PBEsol run on Hf3N4 [I-43d] finished: volume = 15.1 Å³/atom
PBEsol run on MgF2 [P6_3/mmc] finished: volume = 13.1 Å³/atom; vs measured: MgF2 (P42/mnm): volume 10.87 Å³/atom (diffraction)
r2SCAN run on Au2GeP2 [Cmcm] finished: volume = 19.9 Å³/atom
MACE-MPA-0 (machine-learned potential) run on ZnSnO3 [R32] finished: volume = 11.8 Å³/atom